DFT results

HfCuTlS3 (Cmcm) was studied in Boltzmann equation in the hybrid HSE06, where its mean fractional phonon linewidth ⟨Γ/ω⟩ at T = 300 K from HSE06 equals 8.6 %.

Within r2SCAN, with a whole hole, PrLuO3 (Pnma) (element: O, hole: whole) is found to have an O K-edge energy at the first inflection point (full core hole) of 532.2 eV, an O K-edge first-peak energy with a full core hole of 532.7 eV, a σ_abs at the first O K-edge XAS peak (FCH) of 1.330 Mb and an energy of the strongest O K-edge peak (full core hole) of 532.7 eV.

Within ensemble Monte Carlo (on r2SCAN's valleys corrected by HSE06), wurtzite-stannite CdCu2SiS4 is found to have an electron ⟨v⟩ over the first 50 nm travelled at F = 100 kV/cm of 2.30 10⁷ cm/s and an electron drift velocity v_d at E = 100 kV/cm of 1.24 10⁷ cm/s.

Bi2S3 (Pnma) was studied in r2SCAN's bands fitted to HSE06's (with spin-orbit coupling), where its band-gap energy of the bands employed, from HSE06 with spin-orbit coupling (SOC) equals 1.38 eV.

Within Boltzmann equation in r2SCAN+U+rVV10, MoO5P (P4/n) (remark: without scattering by spins) is found to have a smallest principal value of the lattice thermal conductivity tensor at 300 K from the Boltzmann transport equation with r²SCAN+U of 5.72 W/(m·K), a ratio of maximum to minimum directional lattice thermal conductivity at 300 K from the Boltzmann transport equation with r2SCAN+U of 2.29, an average lattice thermal conductivity at 300 K from the Boltzmann transport equation with r2SCAN+U of 10.64 W/(m·K) and an average κ_lat (r2SCAN+U+vdW, 300 K, grain size 20 nm) of 3.94 W/(m·K).

Within r2SCAN, harmonic, Hf5C4N (R-3m) is found to have a maximum phonon wavenumber at the r2SCAN level of 707 1/cm, a lowest cell-doubling phonon frequency (r2SCAN, negative if imaginary) of 45 1/cm and a r2SCAN upper-to-lower edge frequency ratio of the lowest phonon band gap (1 if no gap) of 1.503.

CuZn2AlS4 (I-4) was studied in r2SCAN+rVV10, where its net magnetization equals 0.00 μB per atom.

Within linear response in r2SCAN, NbTiC2 (R-3m) is found to have an electron-phonon mass enhancement parameter λ of 0.57.

Within phonons at Γ and the response to a field (r2SCAN), m-VLaO4 (temperature: 900, bands: hse06, carriers: electrons, doping: 19) is found to have an ε_s (AMSET input) of 15.2 and an effective polar optical phonon energy ħω_po of 47 meV.

Within a model fitted to full electron-phonon transport (PBEsol, on bands fitted to HSE06's, with spin-orbit coupling), SnGa2MgN4 (I-42m) (remark: not converged) is found to have a highest direction-averaged hole power factor (PF), modeled by a fit to full matrix elements of 33 μW/(cm K²).

Within the Bethe-Salpeter equation for an X-ray absorption spectrum (on r2SCAN's bands), Na6WN4 (P42/nmc) is found to have a N K-edge XANES first-peak cross section (BSE) of 2.85 Mb.

ZnBa3O4 (R-3c) (temperature: 900, bands: hse06, carriers: holes, doping: 19) was studied in perturbation theory (r2SCAN), where its ε_∞ (AMSET input) equals 4.0.

Within r2SCAN meta-GGA, Zr3Sc2N4 (P-3m1) is found to have a mean imaginary relative permittivity ε″ due to interband transitions in the 800–2500 nm range of 38.1, an average C_abs/V of a small sphere in water (λ = 700–1350 nm) of 8.8 μm² per μm³ and an average C_abs/V of a small sphere in water (λ = 400–700 nm) of 25.6 μm² per μm³.

Hf4Se (P2/c) was studied in r2SCAN meta-GGA, where its net magnetization equals 0.00 μB per atom.

Ir2ThSi2 (P4/nmm) was studied in r2SCAN meta-GGA, where its room-temperature resistivity equals 54.3 μΩ-cm.

Within r2SCAN+rVV10, averaged at 300 K, In2ZnTe4 (I-4) is found to have a mean hole effective mass m_h* of 0.51 mₑ.

Within Boltzmann equation in r2SCAN+U, tetragonal spinel Cu2GeO4 is found to have a κ_C/(κ_P + κ_C) at T = 300 K (r2SCAN+U phonon BTE) of 3.00 % and a mean fractional linewidth ⟨Γ/ω⟩ at T = 300 K from the r2SCAN+U phonon Boltzmann equation of 1.10 %.

Within strained cells' levels (r2SCAN, without spin-orbit coupling), Hg2MgS3 (Imm2) is found to have a conduction-band deformation potential of 3.6 eV.

Within r2SCAN meta-GGA, monoclinic FeAsO4 (P21/c) is found to have a highest magnetic moment on any atom of 3.79 μB, a μ_0M of 0.00 T and an energy gain of the FM state over the most stable alternative spin configuration of -50 meV per magnetic atom. When FeAsO4 (P21/c) is measured, the ordered moment is 4.01 μB (for Fe, 4.2 K, time-of-flight neutron powder diffraction).

Within r2SCAN meta-GGA, PrSn2 (Cmmm) is found to have a rigidity modulus of 31 GPa and a Young modulus of 77 GPa.

Within r2SCAN+rVV10, Sn4SiSe6 (Cc) is found to have a mass density of 4.98 g cm⁻³, a decomposition energy (negative if stable) of 114 meV atom⁻¹ and a cohesive energy (E_coh) of 3.54 eV atom⁻¹.

Rb2W2O7 (P21/c) was studied in strained cells' stresses (r2SCAN+U), where its longitudinal elastic constant c_l (input to AMSET) equals 101 GPa.

YMoN2 (Pnma) was studied in Boltzmann equation in r2SCAN (remark: without scattering by electrons; metallic, and in good metals electrons carry most of the heat; the lattice part leaves out scattering by electrons, so may be too high), where its r2SCAN anisotropy ratio (max/min) of the lattice thermal conductivity κ_L at 300 K equals 1.76, its lattice thermal conductivity along the least conductive direction at 300 K (r2SCAN) equals 18.67 W/(m·K) and its average lattice thermal conductivity at 300 K from the Boltzmann transport equation with r2SCAN equals 24.25 W/(m·K).

Within r2SCAN meta-GGA, PdNb2 (Fmmm) is found to have a V/N of 16.8 Å³/atom.